* hexagonal lanthanum oxysulfide, +1.2% uniaxial strain along [0001]: DFT (PBEsol) strain averaged over the two transverse directions -0.335 %
* ordered Cd0.75Zn0.25S0.5Se0.5 (Pm), +0.75% uniaxial strain along [010]: DFT (PBE) atomic volume 26.4 Å^3/atom
* ZrTiS4 (P-3m1): PBE+D3(BJ) atomic volume 20.0 Å^3/atom
* LiNi6Ge4 (R-3m): DFT (PBE) enthalpy of formation -0.32 eV per atom
* Mn2Ca3O7 (Cmcm), -2.4% biaxial strain in the (001) plane: DFT (PBEsol) cell parameter a 18.50 Å, b lattice parameter 5.195 Å, lattice constant c 5.309 Å, ρ 4.455 g/cc, ⟨d_NN⟩ 1.950 Å, shortest Mn–neighbor distance in the first coordination shell 1.843 Å [experimental value: Mn2Ca3O7 (Cmcm): a = 19.37, b = 5.27, c = 5.27 Å (diffraction, on the paper's own axes)]
* IrAsI, 2D sheet, +3% biaxial strain in its plane: DFT (LDA) DOS within ~0.2 eV of E_F 0.818 states/eV per atom, strain energy 17.41 meV per atom, average in-plane stress σ_2D (+ tensile, − compressive) 2.272 N/m
* cubic strontium hafnate: DFT (PBE) atomic volume 14.2 Å^3/atom
* Ba2ZrTiO6 (P4/mmm), -1.5% biaxial strain in the (001) plane: rigid-ion Morse (force field) atomic volume 13.6 Å^3/atom
* ordered AlTe0.5Se0.5 (R3m): rev-vdW-DF2 bulk modulus B 29 GPa
* Ca2SbVO6 (P21/c): CHGNet 0.3.0 (machine-learned potential) lowest ω_opt(Γ) (< 0 if imaginary) 100.9 cm⁻¹
* lanthanum disilicide (P4_132): WC calculated band gap E_g 0.00 eV [experimental value: LaSi2 (I41/amd): band gap 0 eV (a metal, no gap)]
* Pd3Pt3Fe2 (P4mm), +1.6% biaxial strain in the (001) plane: DFT (PBEsol) atomic volume 14.3 Å^3/atom
* rhenium ditelluride (P-3m1): DFT (PBEsol) D(E_F) 0.575 states/eV per atom, Fermi velocity averaged over the Fermi surface 3.627 10⁵ m/s, spin polarisation of the electronic states near the Fermi level 87.70 %, maximum atom-resolved spin moment 0.929 μ_B
* 1T-chromium diselenide: rVV10 ρ 5.570 g/cc, ⟨d_NN⟩ 2.514 Å, cell parameter a 3.555 Å, lattice constant c 5.718 Å, Se-site bond length averaged over the 3 nearest neighbours 2.514 Å [experimental value: a = 3.399, c = 5.915 Å (octahedral coordination)]
* indium oxychloride, 2D sheet: DFT (PBE) cell parameter a 3.576 Å, b lattice parameter 4.150 Å, ⟨d_NN⟩ 2.301 Å, vertical distance between the top and bottom atoms 5.676 Å, shortest O–neighbor distance in the first coordination shell 2.173 Å, longest O bond length in the first coordination shell 2.258 Å
* TiZrHfN3 (P3m1), +1.5% biaxial strain in the (0001) plane: PW91 DOS within ~0.2 eV of E_F 0.363 states/eV per atom
* CuAgLa2Si2 (P-6m2): PBE+D3 DOS within ~0.2 eV of E_F 0.631 states/eV per atom
* ordered AlP0.5As0.5 (R3m): HSE06@PBE calculated min. direct gap 2.887 eV
* TiTlCsF6 (P3m1): DFT (PBEsol) calculated band gap E_g 4.10 eV
* Al2LuLaO6 (I-42m): DFT (LDA) direction-averaged hole mass m_h (harmonic mean) 1.008 m0
* Sb2S3, sheet, +1.5% biaxial strain in its plane: DFT (PBEsol) electron affinity (EA) 4.36 eV
* Al2PbTe4 (I422): DFT (PBEsol) (remark: without LO-TO splitting) highest phonon wavenumber at q = 0 (without LO–TO splitting) 336 cm⁻¹
* Hf4Zr2CP5 (Cm): rSCAN DOS within ~0.4 eV of E_F 0.362 states/eV per atom
* BaCaTi2O6 (P4/mmm): DFT (PBEsol) cell parameter a 3.908 Å, lattice constant c 7.800 Å, ρ 5.144 g/cc, ⟨d_NN⟩ 2.096 Å, shortest Ti–neighbor distance in the first coordination shell 1.891 Å, longest Ti bond length in the first coordination shell 2.009 Å
* Al2GaPAs2 (I-4m2): DFT (PBE) bulk modulus B 70 GPa
* ordered W0.25Mo0.75O3 (Pm): DFT (PBE) (remark: doubtful: it includes the strain energy of another functional's geometry) enthalpy of formation -1.95 eV per atom
* W2TaTi (P-3m1), +2% uniaxial strain along [11-20], other dimensions held: DFT (PBEsol) ⟨d_NN⟩ 2.709 Å, shortest Ta–neighbor distance in the first coordination shell 2.703 Å, longest Ta bond length in the first coordination shell 3.208 Å
* Sn4SiC3 (Pmm2), at 2 GPa: rVV10 cell parameter a 3.006 Å, b lattice parameter 3.514 Å, lattice constant c 14.31 Å, ρ 5.922 g/cc, ⟨d_NN⟩ 2.227 Å, shortest Sn–neighbor distance in the first coordination shell 2.117 Å
* MnPd3O4 (Pm-3n): PBE+U enthalpy of formation -1.07 eV per atom
* tantalum (Fm-3m): RPBE DOS within ~0.2 eV of E_F 1.158 states/eV per atom, Fermi velocity averaged over the Fermi surface 5.842 10⁵ m/s
* D023 HfAl3 (I4/mmm): DFT (PBE) bulk modulus B 105 GPa
* ordered ZnS0.6Se0.2Te0.2 (R3m), -3.6% biaxial strain in the (0001) plane: PBEsol+D3(BJ) calculated band gap E_g 0.00 eV